| Compound | Symmetry | Theory | Calculated bandgap energy [eV] | expt. |
|---|---|---|---|---|
| HfB4O8 | C2/c | HSE06 | 5.7 | - |
| Zn<sub>2</sub>AsCl | #122 | r²SCAN+rVV10 | 1.8 | - |
| La23CmCu23AuBi32 | P1 | HSE06 | 0.5 | - |
| Sr4Bi2Se | I-42d | r²SCAN+rVV10 | 1.1 | - |
| CdIn<sub>4</sub>P<sub>4</sub>S | #160 | HSE06+D3 | 1.4 | - |
| SiB<sub>12</sub>C<sub>2</sub> | #8 | HSE06 | 3.3 | - |
| KZr<sub>2</sub>CO<sub>2</sub> | #164 | r2SCAN | 0.0 | - |
| Sc<sub>5</sub>Ru<sub>4</sub>Ga | #65 | r2SCAN | 0.0 | - |
| LiCa<sub>6</sub>LaTi<sub>8</sub>O<sub>24</sub> | #6 | PBE0 | 4.7 | - |
| Cd<sub>2</sub>GeSiP<sub>4</sub> | #82 | DD-RSH-CAM with spin-orbit coupling | 2.1 | - |
| In17N12 | P-4m2 | r²SCAN+rVV10 | 0.0 | - |
| RbCu<sub>2</sub>TaTe<sub>4</sub> | #40 | r²SCAN+rVV10 | 1.4 | - |
| Bi<sub>4</sub>O<sub>7</sub> | #2 | HSE06 | 2.2 | band gap = 1.82 eV (powder, UV-vis diffuse reflectance) |
| Ca<sub>6</sub>HgSn<sub>2</sub>Te<sub>9</sub> | #162 | HSE06 | 0.7 | - |
| Hf<sub>3</sub>Sn<sub>2</sub>C<sub>2</sub> | #166 | r2SCAN | 0.0 | - |
| InAl<sub>4</sub>N<sub>5</sub> | #82 | HSE06 | 4.0 | Al0.8In0.2N (alloy, P63mc): band gap = 4.44 eV (film, in the basal plane, 300 K, spectroscopic ellipsometry) |